First-principles data

r2SCAN+rVV10 predicts that FeNbTe2 in P21/c has a V/N of 23.8 Å³ per atom. Measurements on it find a volume of 22.91 Å³/atom (293 K, diffraction).
r2SCAN+rVV10 gives the (101) facet of Si2Te in I-42m (remark: perhaps lowered by a distortion) a surface formation energy of 0.68 J/m².
DFT (r2SCAN) predicts that PaHfTc2 in Fm-3m has a magnetization M of 0.00 μB per atom.
hybrid DFT (HSE06) predicts that Rb2Pd3PtO6 in R-3m has a calculated bandgap of 2.70 eV.
r2SCAN+rVV10 predicts that PbCN2 in Pnma has a V/N of 15.6 Å³ per atom. Experimentally, PbCN2 (Pna21) has a volume of 15.75 Å³/atom (diffraction).
r2SCAN+U, scaled to measurement gives Ca10AlTi8NbSi10O50 in P-1 a r²SCAN+U emission energy E_em of Mn²⁺ of 1.95 eV.
TASK predicts that MgCd2Se2S in Cmc21 has a calculated bandgap of 3.13 eV.
DFT (r2SCAN) gives RaSrNb4N8 in P-31m a calculated bandgap of 2.66 eV.
r2SCAN+rVV10 predicts that K2HgSnS4 in I-42m has a formation energy from the elements of -0.90 eV atom⁻¹.
r2SCAN+rVV10 predicts that the (100) facet of Ba2La2Se5 in Cmce has a surface formation energy of 0.59 J/m².
HSE06, as a correction to r2SCAN+rVV10 gives the (102) facet of Zn4TeSe2S in I-4 a HSE06 E_vac − E_VBM at the most stable surface of 6.12 eV and an electron affinity (EA) from the HSE06 hybrid functional of 3.69 eV.
hybrid DFT (HSE06) predicts that 24R-SiC in R3m has a calculated direct gap E_g^dir of 3.81 eV. In the lab, SiC (3C, F-43m) shows a smallest direct gap of 5.8 eV (X5v-X1c critical point transition, assigned with band calculation, reflectivity).
r2SCAN+rVV10, against HSE06's band edges predicts that a Ni dopant on a Si site (NiSi) in Ag2CdSiTeSe3 in Cm has an E_A − E_V of 0.39 eV and a trap depth of the deepest defect level, relative to the nearest band edge of 0.39 eV.
the RPA on parting layers (on PBEsol's orbitals, with r2SCAN+D4's spacing and relaxation) gives ScSbS3 in P21/m an exfoliation energy per unit area at the RPA level of 15.1 meV Å⁻².
DFT (r2SCAN) gives the (0001) facet of Tl2WO4 in P-3m1 a surface formation energy of 0.09 J/m².
DFT (r2SCAN) predicts that the (110) facet of Pr3TlN in Pm-3m has a WF of 2.33 eV.
DFT (r2SCAN) gives the (110) facet of Cu2HgSiSeS3 in Cm a surface formation energy of 0.42 J/m².
DFT (r2SCAN) gives Hf3ZrO8 in I-42m a formation energy from the elements of -3.74 eV atom⁻¹.
r2SCAN+rVV10 predicts that bcc Cr (no spin) has a ρ of 7.68 g/cm3, a crystal binding energy relative to isolated atoms of 3.51 eV atom⁻¹ and a N(E_F) of 0.58 per eV per atom. When Cr (Im-3m) is measured, the density is 7200 kg/m³ (at STP) and the cohesive energy is 4.1 eV per atom (sublimation energy).
DFT (r2SCAN) predicts that Cd4BeS5 in I-4 has a magnetization M of 0.00 μB per atom.
r2SCAN+rVV10 predicts that Ba2ZrN2 in P-3m1 has a V/N of 21.9 Å³ per atom.
hybrid DFT (HSE06) gives LaAgO2 in R-3m a calculated direct gap E_g^dir of 4.29 eV, a calculated E_gap with SO coupling of 4.17 eV, a ρ of 5.96 g/cm3 and an E_compound − E_competing phases of -23 meV atom⁻¹.
r2SCAN+DMFT at 600 K with a fixed double counting, paramagnetic predicts that Fe9Co7 in Pm-3m (double counting: fixed, kelvin: 600) has a charge gap of the paramagnetic DMFT solution of 0.0 eV, a maximum persistent local moment μ_loc (one Cartesian component, paramagnetic DMFT) of 2.31 Bohr magnetons and a largest equal-time local moment ⟨m_z²⟩^(1/2) from dynamical mean-field theory (DMFT) of 2.61 Bohr magnetons.
DFT (r2SCAN) gives HfTi4N6 in C2/m a formation energy from the elements of -1.77 eV atom⁻¹.